MACE-MPA-0 (machine-learned potential) predicts that ZnTe (space group F-43m) has an E_f of -0.50 eV/atom. Measurements on it find a formation enthalpy of -119.2 kJ/mol (zincblende, 298 K).

GGA-PBEsol gives ScSb (space group #194) an E_f of -0.99 eV/atom. As measured, ScSb (Fm-3m) has a formation enthalpy of -224 kJ/mol (298 K, direct synthesis calorimetry).

HSE06 hybrid DFT gives Sc2SiSe (space group #166) (remark: doubtful: it includes the strain energy of another functional's geometry) an E_f of -1.32 eV/atom.

DFT-LDA gives ScZnSn (space group #62) (remark: doubtful: it includes the strain energy of another functional's geometry) an E_f of -0.46 eV/atom.

r2SCAN meta-GGA predicts that V2Sn (space group #139) has an E_f of -0.09 eV/atom.

GGA-PBEsol gives InTaO4 (space group C2) an E_f of -2.40 eV/atom.

GGA-PBEsol gives Sc3RuCoAlGa3 (space group #174) an E_f of -0.58 eV/atom.

r²SCAN-L predicts that ordered WS1.5Te0.5 (space group #12) (remark: doubtful: it includes the strain energy of another functional's geometry) has an E_f of -0.67 eV/atom.

r²SCAN+SOC gives Hf2TiS2Se4 (space group #12) (remark: doubtful: it includes the strain energy of another functional's geometry) an E_f of -1.55 eV/atom.

r2SCAN meta-GGA predicts that YPd3Ga4 (space group #123) has an E_f of -0.64 eV/atom.

PET-MAD-S 1.6 (machine-learned potential) predicts that MgZrIrAl (space group #216) has an E_f of -0.62 eV/atom.

r2SCAN meta-GGA gives AgInSe2 (space group #33) an E_f of -0.53 eV/atom. As measured, AgInSe2 (I-42d) has a formation enthalpy of -241.8 kJ/mol.

r²SCAN+SOC gives W3GaAl3Ge2 (space group #5) (remark: doubtful: it includes the strain energy of another functional's geometry) an E_f of -0.05 eV/atom.

SCAN+rVV10 gives AtBr3 (space group Cmc21) an E_f of -0.46 eV/atom.

r2SCAN meta-GGA predicts that SrHfP2 (space group #160) has an E_f of -1.33 eV/atom.

rVV10 predicts that TiCoAgAl (space group #99) (remark: doubtful: it includes the strain energy of another functional's geometry) has an E_f of -0.26 eV/atom.

DFT-LDA gives K2LiRhH6 (space group #225) an E_f of -0.48 eV/atom.

GAM gives HfTiSnS6 (space group Cm) (remark: doubtful: it includes the strain energy of another functional's geometry) an E_f of -0.70 eV/atom.

GGA-PBEsol predicts that Zr8Pd5Pt3Sn2Ge2Si4 (space group Cm) has an E_f of -0.90 eV/atom.

r²SCAN+D3(BJ) gives Hf4Te3SH4Br4 (space group R3m) an E_f of -1.21 eV/atom.

GGA-PBEsol predicts that Nb3C (space group #59) has an E_f of -0.35 eV/atom.

r²SCAN+D3(BJ) predicts that Cs2TlVSe4 (space group I-42m) has an E_f of -1.06 eV/atom.

GGA-PBEsol gives Mg6In2N (space group Fm-3m) an E_f of -0.27 eV/atom.

HSE06 hybrid DFT predicts that Zr2NiP2 (space group #194) (remark: doubtful: it includes the strain energy of another functional's geometry) has an E_f of -1.47 eV/atom.